DFT results

CI$_{3}$F in Pnma by HSE06+D3(BJ) -> calculated smallest direct gap 2.848 eV
CoNi$_{8}$ in I4/mmm by DFT (PBEsol) -> magnetic moment 0.75 μB per atom
NiS$_{2}$O$_{7}$ in P$\bar{1}$ by PET-OMat-S (machine-learned potential) -> volume 13.7 Å³ per atom
CB$_{4}$Cl$_{6}$O in R3m by HSE06+D3 -> volume 23.0 Å³ per atom; vs experiment: volume 22.69 Å³/atom (292 K, diffraction)
Cs$_{2}$Sb$_{2}$TeSe$_{3}$ in P1 by DFT (PBEsol) -> volume 41.1 Å³ per atom
L12 TiIr3 in Pm-3m, at 4 GPa by TPSS -> density of states within about 0.2 eV of the Fermi level 0.672 states/eV per atom, mean Fermi velocity 4.809 10⁵ m/s
MgBe2Zn2S5 in R3m by SevenNet-l3i5 (machine-learned potential) -> bulk modulus 77 GPa
CsCuGeF$_{6}$ in P312 by DFT (PBEsol) -> formation energy -2.26 eV per atom
BSb in P4$_{2}$/mnm, +1.2% [110]/[001] shear strain by r2SCAN meta-GGA -> hole mass (harmonic mean over directions) 0.262 m_e, energy relative to the unstrained cell 0.650 meV/atom, shear stress 0.904 GPa
BaSmPt4 in F-43m by MACE-MPA-0 (machine-learned potential) -> volume 20.7 Å³ per atom
Ga3AlNP3 in Pmm2 by PET-OMat-S (machine-learned potential) -> volume 18.0 Å³ per atom
MoCoNi$_{2}$Si$_{5}$ in Imm2 by WC -> calculated band gap 0.00 eV
MgTiTe$_{2}$ in P6$_{3}$/mmc, lattice parameters set to MgZrTe$_{2}$ values by PET-OMat-S (machine-learned potential) -> shear modulus (Hill average) 27.61 GPa, Young's modulus (Hill average) 68.22 GPa, elastic constant C11 74.67 GPa, elastic constant C12 20.63 GPa, elastic constant C13 28.49 GPa, elastic constant C33 83.91 GPa
MgMn$_{2}$Hg$_{2}$Te$_{5}$ in Imm2, lattice parameters set to MgCd$_{2}$Hg$_{2}$Te$_{5}$ values by HSE06 hybrid DFT -> calculated band gap 1.01 eV
Pd$_{5}$ZnSb in P4/mmm by PET-OMAD-S (machine-learned potential) -> bulk modulus 158 GPa
AuBGeS$_{4}$ in I$\bar{4}$ by RPA@r2SCAN (remark: doubtful: it includes the strain energy of another functional's geometry) -> formation energy -0.35 eV per atom